We ran r2SCAN+rVV10 on HfO6SnZr (Pna2_1) and found that its volume is 12.1 Å³/atom. When BrO6ScSr (P312) is calculated with r2SCAN meta-GGA, the volume is 13.7 Å³/atom. When GeMn2Se5 (P-3) is calculated with r2SCAN+rVV10, the volume is 22.1 Å³/atom. When RhW2Zn (P4/mmm) is calculated with r2SCAN meta-GGA, the volume is 14.8 Å³/atom. We ran r2SCAN meta-GGA on Mo2N4Ni3 (R-3m) and found that its volume is 9.7 Å³/atom. We ran r2SCAN meta-GGA on CoPSe (Pmn21) and found that its volume is 14.9 Å³/atom. We ran r2SCAN meta-GGA on Ba3FeWN5 (C2/m) and found that its volume is 18.5 Å³/atom. Measurements on Mg3As2 (Pn-3m) find a volume of 22.70 Å³/atom (diffraction). We ran r2SCAN+rVV10 on β-magnesium arsenide and found that its volume is 21.0 Å³/atom. We ran r2SCAN meta-GGA on NaO5Pb3Pm (P-1) and found that its volume is 19.9 Å³/atom. When cobalt monocarbide (Cmcm) is calculated with r2SCAN+rVV10, the volume is 8.2 Å³/atom. When FeInHf2O6 (Pc) is calculated with r2SCAN+U, the volume is 13.4 Å³/atom. When In2W2O5 (P21/c) is calculated with r2SCAN meta-GGA, the volume is 14.7 Å³/atom. When Hf6Ge (P63/m) is calculated with r2SCAN meta-GGA, the volume is 20.9 Å³/atom. When Al2SnO5 (P-1) is calculated with r2SCAN+rVV10, the volume is 10.7 Å³/atom. We ran r2SCAN meta-GGA on Na3Os5Pb2 (P-3m1) and found that its volume is 21.8 Å³/atom. When GeMnTe3 (R-3) is calculated with r2SCAN meta-GGA, the volume is 29.7 Å³/atom. We ran r2SCAN meta-GGA on Mn3Sn2Ti3 (Pn-3m) and found that its volume is 16.8 Å³/atom. We ran r2SCAN meta-GGA on Sc2InN2 (P63/mmc) and found that its volume is 13.9 Å³/atom. When Gd2Ni2O5 (P-1) is calculated with r2SCAN+U, the volume is 12.6 Å³/atom. We ran r2SCAN meta-GGA on BaMn3Se4 (Cmc2_1) and found that its volume is 27.9 Å³/atom. We ran r2SCAN meta-GGA on Co2MgSn (Fm-3m) and found that its volume is 14.4 Å³/atom. We ran r2SCAN+rVV10 on Au10Se15S7O21 (P1) (no spin) and found that its volume is 18.2 Å³/atom. When aluminum oxybromide (Pca2_1) is calculated with rev-vdW-DF2, the volume is 20.3 Å³/atom. When B2Mo7 (Pmmm) is calculated with r2SCAN meta-GGA, the volume is 13.6 Å³/atom.